Calculated properties

1. Co2GaGe [Fm-3m], +1.5% biaxial strain in the (001) plane: HSE06 density of states N(E) averaged over approximately E_F ± 0.2 eV 0.266 states/eV per atom, degree of spin polarisation around E_F -19.06 %, largest local spin magnetic moment μ_spin 1.099 μB, strain-induced change in total energy 4.671 meV atom⁻¹, mean in-plane stress σ_∥ (positive = tensile) 3.966 GPa
2. PtPd6Ag [Fm-3m], on the lattice of PtPd6Cu: r²SCAN e-ph coupling constant 0.291, average distance an electron travels between collisions at 300 K 8.366 nm
3. GaVO4 [P2/c], on the lattice of GaTaO4: PBEsol lowest optical phonon frequency at Γ (imaginary shown as negative) -42.41 cm^-1
4. CuPtF6 [R-3], -2% uniaxial strain along [0001]: PBEsol+DMFT largest lasting magnetic moment of any d shell in the paramagnetic regime 0.950 μB, largest unscreened (instantaneous) d-shell local moment 0.985 μB
5. spinel MgV2O4 [Fd-3m], -1.6% uniaxial strain along [001]: PBEsol (remark: not the ground state) density of states N(E) averaged over approximately E_F ± 0.4 eV 0.641 states/eV per atom, degree of spin polarisation around E_F 72.73 %, largest local spin magnetic moment μ_spin 1.500 μB, strain-induced change in total energy 0.678 meV atom⁻¹, uniaxial tensile stress (negative in compression) -1.010 GPa [measured: MgV2O4 (Fd-3m): ordered moment 0.47 μB (for V, the component along c, at a low temperature, by neutron diffraction, on a single crystal)]
6. zinc-blende CdSe [F-43m]: PET-OMAD-S (machine-learned potential) cell volume per atom 28.1 Å^3/atom [measured: CdSe (P63mc): volume 28.05 Å³/atom (diffraction)]
7. MgZn3S2Se2 [R3m]: AM05+U calculated E_g (direct) 1.759 eV
8. Ni3PtAl8 [Pm-3m]: BEEF-vdW E_f -0.52 eV per atom
9. SrAuIn2Ge [I4mm]: PET-MAD-S 1.6 (machine-learned potential) cell volume per atom 24.6 Å^3/atom
10. InAlWO6 [P-31c]: LDA average ε_∞ 5.054, isotropically averaged refractive index n(λ → ∞) 2.248, optical birefringence (extraordinary minus ordinary) -0.114
11. LaScCu2 [P4/mmm]: PBEsol calculated band-gap energy 0.00 eV
12. Mg2Y3Ag [P4/mmm]: r2SCAN+D3(BJ)-ATM E_f -0.19 eV per atom
13. RuRh3Al4 [Pmmm]: optB88-vdW E_f -1.01 eV per atom
14. Lu2ZnC [P63/mmc]: HSEsol density of states N(E) averaged over approximately E_F ± 0.2 eV 0.819 states/eV per atom
15. TiO2(B) [C2/m]: r²SCAN lowest optical phonon frequency at Γ (imaginary shown as negative) 126.3 cm^-1, average ε_∞ 5.532, isotropically averaged refractive index n(λ → ∞) 2.352 [measured: TiO2 (anatase, I41/amd): refractive index 2.554 (at 589 nm); TiO2 (rutile, P42/mnm): electronic permittivity 7 (single crystal, direction not clearly stated)]
16. MgAgSb [P63mc]: LDA density of states N(E) averaged over approximately E_F ± 0.2 eV 0.158 states/eV per atom
17. C3Ge2Si [Imm2]: PBEsol E_f 0.47 eV per atom
18. La2AsTe [R-3m], +0.5% biaxial strain in the (11-20) plane: LDA lowest optical phonon frequency at Γ (imaginary shown as negative) 102.2 cm^-1
19. BaCu2As2 [P4/nmm], +2.4% shear strain between [001] and [100]: r2SCAN+SOC density of states N(E) averaged over approximately E_F ± 0.2 eV 0.389 states/eV per atom, strain-induced change in total energy 2.169 meV atom⁻¹, τ 1.437 GPa
20. ZnIn2Se4 [P-42m], +2% biaxial strain in the (001) plane: LDA lowest optical phonon frequency at Γ (imaginary shown as negative) 52.62 cm^-1
21. Ga2S2Se [I41md]: r²SCAN cell volume per atom 25.0 Å^3/atom
22. Cs3NaS [Pm-3m]: PBEsol (remark: doubtful: the gap is so narrow that the bands may be inverted) electron effective mass 0.27 m₀
23. CaLaCd2 [Fm-3m]: mBEEF density of states N(E) averaged over approximately E_F ± 0.2 eV 0.652 states/eV per atom, mean Fermi velocity ⟨v_F⟩ 5.044 10⁵ m/s
24. cubic antiperovskite Sr3NSb, -3% biaxial strain in the (001) plane, other dimensions held: AM05 calculated band-gap energy 0.00 eV [measured: unstrained Sr3NSb (Pm-3m): band gap 1.15 eV (powder, diffuse reflectance)]